BaO8P2Si (C2/m, No. 12), -2.4% (001) biaxial strain
functional: DFT-PBEsol
calculated bandgap: 5.5 eV

columbite-type tin dioxide, [001] axis strained uniaxially by -1.2%
functional: DFT-PBEsol
calculated bandgap: 1.3 eV
expt.: SnO2 (Pbcn): band gap = 3.74 eV (film, optical transmission)

TaRu (P4/mmm), +0.5% biaxial strain in the (100) plane
functional: WC
calculated bandgap: 0.0 eV

B4CrTaTi4 (P3m1, No. 156)
functional: PBEsol+DMFT
calculated bandgap: 0.0 eV

Ni7Ta (C2/m, No. 12)
functional: DFT-r2SCAN
calculated bandgap: 0.0 eV

AlC3Cr2Zr2 (P63/mmc, No. 194)
functional: DFT-PBEsol
calculated bandgap: 0.0 eV

Al4N2PAs (Cm)
functional: DFT-PBEsol
calculated bandgap: 0.0 eV

CGe2Si2 (Imm2, No. 44)
functional: DFT-HSE06
calculated bandgap: 0.0 eV

BIrO3 (R-3c, No. 167)
functional: RS-DDH
calculated bandgap: 3.2 eV

Sr2UCu2S5 (C2/m)
functional: HISS
calculated bandgap: 1.7 eV

LuOPV (Pmma, No. 51), +2% (100) biaxial strain
functional: DFT-HSE06
calculated bandgap: 1.2 eV

Ag2F8IrSr (P2/m, No. 10)
functional: DFT-PBEsol
calculated bandgap: 0.0 eV

BaGe2PdSi (I4mm, No. 107), +1.5% (001) biaxial strain
functional: DFT-r2SCAN
calculated bandgap: 0.0 eV

IrMoO6Ru (P3m1, No. 156), -3.6% biaxial strain parallel to (0001), zero out-of-plane strain
functional: DFT-r2SCAN
calculated bandgap: 0.0 eV

NiAs-type niobium monosulfide (P63/mmc, No. 194)
functional: HSE12s
calculated bandgap: 0.0 eV

F10HfIn2Zr (Cm, No. 8), at the lattice parameters of In2ZrTiF10
functional: DFT-HSE06
calculated bandgap: 4.2 eV

La2NbO8Ta (P-1, No. 2), at the lattice parameters of Lu2TaNbO8
functional: DFT-PBEsol
calculated bandgap: 3.6 eV

Al2Ga2SSe3 (P3m1, No. 156), pressurized to 3 GPa
functional: HSE06@PBE
calculated bandgap: 1.4 eV

C4HfSi3 (Amm2, No. 38), ordered variant in Pm
functional: DFT (LDA)
calculated bandgap: 0.9 eV

PbSr5Te6 (P-31m, No. 162)
functional: DFT-HSE06
calculated bandgap: 2.8 eV

B6Mn2Sc (Immm, No. 71), FM state
functional: DFT-PBEsol
calculated bandgap: 0.0 eV

BrMnS2Sb (C2/m, No. 12), -2% (001) biaxial strain
functional: HSEsol
calculated bandgap: 2.0 eV

simple hexagonal germanium
functional: DFT-HSE06
calculated bandgap: 0.0 eV

Ga7AlTe2Se6 (P3m1), at 2 GPa
functional: rev-vdW-DF2
calculated bandgap: 0.4 eV

Cl6CsV (F-43m, No. 216)
functional: WC
calculated bandgap: 0.9 eV

Ru2V3 (P4/mmm, No. 123), +2% biaxial strain parallel to (110), zero out-of-plane strain
functional: DFT-PBEsol
calculated bandgap: 0.0 eV

AsS3Si (C2/m, No. 12)
functional: DFT-HSE06
calculated bandgap: 2.4 eV

Rb2CuVCl6 (P-3m1)
functional: DFT-PBEsol
calculated bandgap: 0.0 eV

Ba3O9Ti2Zr (Pmm2, No. 25), +3% (010) biaxial strain
functional: DFT-PBEsol
calculated bandgap: 2.1 eV

Ba2S5Sc2 (Ima2, No. 46), at the lattice parameters of Ba2Lu2S5
functional: B3LYP
calculated bandgap: 3.0 eV

Mg5Se4Te (Immm, No. 71), +1% (100) biaxial strain
functional: DFT-r2SCAN
calculated bandgap: 1.4 eV

SrMgNi2Si2 (P-3m1), on the lattice of SrMgPt2Si2
functional: HSE12
calculated bandgap: 0.0 eV